Computed values

When ScCuOTe in Pmm2 (+3% biaxial strain in the (001) plane) is calculated with GGA-PBEsol, the atomic volume is 18 Å^3/atom.
We ran MACE-MPA-0 (machine-learned potential) on RbNiP₃O₉ in R3 and found that its bulk modulus is 38 GPa.
When In₄AlN₃As₂ in R3m is calculated with PET-MAD-S 1.6 (machine-learned potential), the atomic volume is 19 Å^3/atom.
We ran GLLB-SC on GaScO3 in R-3 and found that its calculated min. direct gap is 7.463 eV.
We ran MACE-MPA-0+D3(BJ) (machine-learned potential) on MgZn3S4 in P3m1 (+3% biaxial strain in the (0001) plane) and found that its lowest zone-center optical phonon frequency (negative if imaginary) is 52.75 1/cm.
We ran GGA-PBEsol on Mn₂InB₂ in Cmmm (+3.6% shear strain between [001] and [100]) and found that its calculated band gap is 0.0 eV.
We ran GGA-PBEsol on CdPbH₃F₃ in Pmmm and found that its volumetric mass density is 4.412 g cm⁻³, its average nearest-neighbour interatomic distance is 2.019 Å, its lattice parameter a is 3.759 Å, its b is 4.291 Å, its c lattice constant is 8.860 Å and its ⟨dNN⟩ (Pb site, 6-fold coordination) is 2.066 Å.
We ran GGA-PBEsol on ordered PtRuGe₀.₅Si₁.₅ in Pm (on the lattice of Pt2Ni2GeSi3) and found that its D(E) averaged from about 0.2 eV below to about 0.2 eV above EF is 0.580 states/eV per atom.
We ran rSCAN on a 2D slab of W₃Se₅S (+1% biaxial strain in its plane) (remark: doubtful) and found that its ionization potential is 5.4 eV.
We ran GGA-PBE on TiVO4 in Pmc21 (+2% biaxial strain in the (001) plane) and found that its maximum first-shell bond length around oxygen is 1.999 Å and its lattice strain perpendicular to the (001) planes is -1.564 %.
When unstrained AlH3 (R-3c) is measured, the optical gap is 3.72 eV (powder, UV-vis diffuse reflectance absorption edge). When AlH₃ in R3̄c (-1.5% biaxial strain in the (10-10) plane) is calculated with HSE06@PBE, the calculated min. direct gap is 4.048 eV.
When KLaSiS4 in P21/m (-1.2% biaxial strain in the (001) plane) is calculated with PET-OMat-S (machine-learned potential), the atomic volume is 26 Å^3/atom.